First-principles data

When TaTe2 (C2/m) is measured, the volume is 26.32 Å³/atom (diffraction). We ran rev-vdW-DF2 on TaTe2 in P-6m2, #187 and found that its volume per atom is 27 Å3/atom. When RhGa (Pm-3m) is measured, the volume is 13.55 Å³/atom (diffraction). When B2 RhGa in Pm-3m is calculated with r2SCAN meta-GGA, the volume per atom is 14 Å3/atom. When Mg2SbN3 in Cmcm, #63 is calculated with HSE06+D3, the volume per atom is 12 Å3/atom. When Cu4Ti in Pnma, #62 (spin-paired calculation) is calculated with r2SCAN meta-GGA, the volume per atom is 12 Å3/atom. We ran r2SCAN+rVV10 on Bi2Se2S in Pnma, #62 and found that its volume per atom is 27 Å3/atom. We ran r2SCAN meta-GGA on CoFe6Ge in I4/mmm, #139 and found that its volume per atom is 12 Å3/atom. We ran r2SCAN meta-GGA on Gd8MnAl7O24 in P-1 and found that its volume per atom is 11 Å3/atom. We ran r2SCAN+rVV10 on GeSb2Se4 in R-3m and found that its volume per atom is 26 Å3/atom. Measurements on Cu4SrAs2 (R-3m) find a volume of 17.08 Å³/atom (diffraction). When Cu4SrAs2 in R-3m, #166 is calculated with r2SCAN meta-GGA, the volume per atom is 17 Å3/atom. We ran r2SCAN meta-GGA on W4Hf9Se in P63/mmc, #194 and found that its volume per atom is 20 Å3/atom. We ran r2SCAN meta-GGA on Hf3Pd2In3 in P-62m and found that its volume per atom is 20 Å3/atom. We ran HSE06 hybrid DFT on La24MgAl7O48 in Cm and found that its volume per atom is 16 Å3/atom.